DFT results

## chalcopyrite As₂CdSi
PBEsol results
volume: 23.7 Å³/atom

## Mg₂S₃Se₃SnZn₃ in P31m
PBE+D3(BJ) results
volume: 23.7 Å³/atom

## Ru in Fm3̄m
PBEsol results
volume: 13.4 Å³/atom
observed: Ru (P63/mmc): volume = 13.57 Å³/atom (diffraction)

## KMo₃S₃ in P6₃/m
LDA results
volume: 19.5 Å³/atom

## C₄Si₃Sn in P3m1
PBEsol results
volume: 11.7 Å³/atom

## C₅Mo₆ in C2/m
MACE-MPA-0 (machine-learned potential) results
volume: 11.4 Å³/atom

## BC₂NbV₂ in P3m1
RPBE results
volume: 10.2 Å³/atom

## NbW in Cmmm
r2SCAN+SOC results
volume: 16.8 Å³/atom

## Ca₃S₂Se in P6̄m2
r2SCAN results
volume: 24.4 Å³/atom

## Al₂AsSb in Cm
PBEsol results
volume: 26.0 Å³/atom

## Ga₂SSe in P3m1
SevenNet-l3i5+D3(BJ) (machine-learned potential) results
volume: 23.0 Å³/atom

## AgF₆Li₂ in P4₂/mnm
SevenNet-0 (machine-learned potential) results
volume: 11.8 Å³/atom

## F₃In in R3̄c
r2SCAN results
volume: 14.8 Å³/atom
observed: volume = 15.19 Å³/atom (diffraction)

## AlCuNi in F4̄3m
PBE results
volume: 14.5 Å³/atom

## SnSi3Ge4 in I-42m
PBEsol results
volume: 22.8 Å³/atom

## CuGaS2 in P3m1
PBEsol results
volume: 18.5 Å³/atom
observed: CuGaS2 (I-42d): volume = 18.72 Å³/atom (diffraction)